Simulation summary

1. Ca3AsSb [Pmm2]: PBE (remark: doubtful) mean electronic relative permittivity 6.686, long-wavelength refractive index (mean over directions) 2.586
2. Ta3NbAl8 [P3m1]: PET-OMat-S (machine-learned potential) volume 15.8 Å³/atom
3. Ba2TiTaO6 [P4/mmm], -3% biaxial strain in the (001) plane: PBEsol strain normal to the (001) plane 2.093 %
4. WCo2Al [P4/mmm]: PBE density 11.07 g/cm³, mean distance to the nearest neighbour 2.503 Å, lattice constant a 2.731 Å, lattice constant c 6.613 Å, mean distance from the W site to its 12 nearest neighbours 2.661 Å
5. Pb7GeO8 [Cm], +1% biaxial strain in the (001) plane: rev-vdW-DF2 lattice constant a 5.146 Å, lattice constant b 4.981 Å, lattice constant c 23.41 Å, density 9.136 g/cm³, mean distance to the nearest neighbour 2.186 Å, shortest distance from Ge to its first shell of neighbours 1.885 Å
6. InOCl, 2D sheet, +1.2% biaxial strain in its plane: SevenNet-l3i5 (machine-learned potential) lowest optical phonon at the zone centre (negative if imaginary) 70.21 cm⁻¹
7. ZrN [P63/mmc]: r2SCAN (remark: doubtful) mean Fermi velocity 4.645 10⁵ m/s
8. TaNbO5 [Pm]: PBEsol volume 13.8 Å³/atom
9. Ta3CN2 [Amm2], +2.4% uniaxial strain along [100], other dimensions held: PBEsol (remark: doubtful: the average over energy may be far from the value at the Fermi level itself, and can even change the other way) density of states within about 0.2 eV of the Fermi level 0.225 states/eV per atom
10. 6H-SiC, -1% biaxial strain in the (10-10) plane: Tersoff (force field) volume 10.2 Å³/atom; vs measured: unstrained SiC (6-layer polytype, P63mc): volume 10.36 Å³/atom (diffraction)
11. δ′-NbN, -3% biaxial strain in the (10-10) plane, other dimensions held: PBEsol calculated band gap 0.00 eV; vs measured: unstrained NbN (Fm-3m): band gap 0 eV (a metal, no gap)
12. RbSrLaMoO6 [F-43m]: PBE energy of formation -2.46 eV/atom
13. AlSb, +3% biaxial strain in the (111) plane: PBE0 calculated band gap 1.86 eV; vs measured: unstrained AlSb (zincblende, F-43m): band gap 1.6 eV (0 K)
14. SnO2 [P42/nmc]: PET-OMat-S+D3(BJ) (machine-learned potential) volume 11.7 Å³/atom; vs measured: SnO2 (P42/mnm): volume 11.91 Å³/atom (diffraction)
15. HfSnSSe3, sheet, +1.5% biaxial strain in its plane: r2SCAN electron affinity 6.14 eV
16. CaF2 [Pmc21]: GW (G0W0@PBE) calculated band gap 10.27 eV; vs measured: CaF2 (Fm-3m): band gap 12.0 eV
17. SnGe2SiO8 [P3], at 15 GPa: PBE calculated band gap 3.22 eV
18. C14 TaCo2 [P63/mmc]: PBE energy of formation -0.21 eV/atom
19. B2NP [Cmm2], at 6 GPa: PBE+D3(BJ) lattice constant a 2.801 Å, lattice constant b 6.241 Å, lattice constant c 4.990 Å, density 2.536 g/cm³, mean distance to the nearest neighbour 1.548 Å, shortest distance from P to its first shell of neighbours 1.764 Å
20. CrWSb2 [P-3m1]: PBE volume 21.0 Å³/atom
21. Hf2ZrTiN4 [P2/m]: PET-OMAD-S (machine-learned potential) lowest optical phonon at the zone centre (negative if imaginary) 122.0 cm⁻¹
22. calcite-type InBO3: PBEsol volume 10.5 Å³/atom; vs measured: volume 10.36 Å³/atom (296 K, diffraction)
23. MgCdGeSiO6 [R3]: r2SCAN lattice constant a 4.949 Å, lattice constant c 14.23 Å, density 5.505 g/cm³, mean distance to the nearest neighbour 1.872 Å, shortest distance from Mg to its first shell of neighbours 2.043 Å, longest distance from Mg to its first shell of neighbours 2.220 Å
24. TaCu [R-3m], +2.25% biaxial strain in the (0001) plane, other dimensions held: PET-MAD-S 1.6 (machine-learned potential) energy relative to the unstrained cell 16.52 meV/atom, mean in-plane stress, positive in tension 6.766 GPa
25. ordered Mg0.5Zn0.5Se [P3m1]: PBEsol+U mean electron mass 0.13 m_e
26. IrCo2NiAl4 [Pmm2]: PBE density of states within about 0.2 eV of the Fermi level 0.483 states/eV per atom, spin polarisation near the Fermi level 13.28 %, largest spin moment on one atom 0.457 μB
27. B2 CoAl [Pm-3m], on the lattice of CoFe: PET-OMat-S (machine-learned potential) (remark: without LO-TO splitting) top optical phonon 332 cm-1
28. ordered Hf0.2Ti0.8Se2 [P-3m1], -2.4% biaxial strain in the (0001) plane: PBE density of states within about 0.4 eV of the Fermi level 0.312 states/eV per atom
29. ordered Sn0.5Si0.5O2 [F-43m]: HSE06 calculated band gap 4.84 eV
30. Co3PdSi4 [R3], at 16 GPa: PET-OMat-S (machine-learned potential) volume 10.9 Å³/atom
31. PdPtGeSi [Pmn21]: PET-OMat-S (machine-learned potential) energy of formation -0.53 eV/atom
32. MoFe2Al [Fm-3m]: revPBE (remark: not the ground state) volume 12.7 Å³/atom